Computed values

## trigonal HfAlNbN3 [#156]
PBEsol results
volume: 10.2 Å³ per atom

## body-centered cubic silver(I) phosphate, (001)-plane biaxial strain: +1.5%
HSE06 results
volume: 14.1 Å³ per atom
expt.: unstrained Ag3PO4 (P-43n): volume = 13.68 Å³/atom (diffraction)

## orthorhombic triiron boride (Fe3B) [#62], uniaxial strain ∥ [001]: +1.5%
HSE06 results
remark: doubtful
volume: 10.4 Å³ per atom

## monoclinic C2H6Zn [#14]
HSE06+D3 results
volume: 10.0 Å³ per atom
expt.: volume = 10.61 Å³/atom (150 K, diffraction)

## In5P4Sb [I-4m2], -0.75% uniaxial strain along [001]
PET-MAD-S 1.6 (machine-learned potential) results
volume: 27.3 Å³ per atom

## monoclinic Co2Ni2In2BiSb [#6]
PBEsol results
volume: 17.1 Å³ per atom

## hcp aluminum
LAK results
volume: 15.9 Å³ per atom
expt.: Al (Fm-3m): volume = 16.60 Å³/atom (diffraction)

## tetragonal NbTa8 [#139]
PET-OMat-S (machine-learned potential) results
volume: 18.3 Å³ per atom

## NaBiS2 [I41/amd]
PBEsol results
volume: 23.0 Å³ per atom

## cubic PuCd3 [#221]
r2SCAN results
remark: not the ground state
volume: 25.1 Å³ per atom

## cubic Lu3SnC [#221]
PET-OMat-S (machine-learned potential) results
volume: 21.5 Å³ per atom

## tetragonal LiRhCo2C [#123]
rSCAN results
remark: doubtful
volume: 11.4 Å³ per atom